Calculated properties

PET-OMAD-S (machine-learned potential) predicts that the (110) surface of MoSi2-type Au2Al (space group I4/mmm) (4.7 Å film) has an E_surf of 0.80 J m-2.
PBEsol predicts that the (11-20) surface of MgBe2As2 (space group P-3m1) (15.1 Å film) has an E_surf of 0.81 J m-2.
In experiments on the (100) surface of Ga2O3 (C2/m), the electron affinity is 4 eV (single crystal, (100) face, photoemission spectroscopy). PBEsol predicts that the (100) surface of β-gallium(III) oxide (6.0 Å film) has an EA of 4.82 eV.
PBEsol gives MgCdZn4O6 (space group P1) an a-axis lattice constant of 6.220 Å, a length of lattice vector b of 6.220 Å and a unit-cell edge length c of 8.757 Å.
PET-OMat-S (machine-learned potential) gives an In_Ge center in LaAl2Ge2 (space group P-3m1) (1 in 12) an energy of substitution of 1.08 eV.
r2SCAN predicts that the (100) surface of Cu3Sn (space group Pmmn) (6.5 Å film) has an electron work function of 4.62 eV.
r2SCAN predicts that the (100) surface of Li2ScInO4 (space group I-4m2) (8.5 Å film) has an EA of 2.30 eV.
r²SCAN0 gives V2SiN2S2 (space group P-6m2) (under -2.4% of biaxial strain in the (0001) plane (on the ordered crystal's own axes)) a calculated largest gap near E_F of 1.014 eV and a calculated E_gap (HOMO-LUMO) of 1.014 eV.
LAK predicts that a freestanding sheet of AlB3N4 has an IP of 5.81 eV.
PET-OMat-S (machine-learned potential) predicts that the (110) surface of NiCuZn2 (space group Pmmm) (6.3 Å film) has an E_surf of 1.20 J m-2.
PBE gives a (100) film of TaWO4 (about 10 Å thick ({110} on the underlying tetragonal axes), with Se for the outermost O) a calculated band-gap energy of 0.00 eV.
r2SCAN gives an In_i^{0} center in CuPt-ordered GaInAs2 (28-atom cell, from the pure elements) (remark: doubtful) a formation enthalpy of 3.20 eV.
vdW-DF-cx predicts that the (001) surface of AlPO4 (aluminium phosphate) (space group P21) (9.0 Å film) has an EA of 4.15 eV.
rVV10 gives a freestanding sheet of GeSb2Se2Te2 (space group Cm) (2 layers) (remark: doubtful) an electron work function of 5.92 eV.
PET-OMat-S+D3(BJ) (machine-learned potential) predicts that a freestanding sheet of PtS2 (platinum(IV) sulfide) (space group P-3m1) (3 layers) has an energy of cleavage of 0.64 J m-2.
PBE predicts that the (11-20) surface of ScAlN2 (space group R-3m) (6.1 Å film) has an EA of 2.54 eV.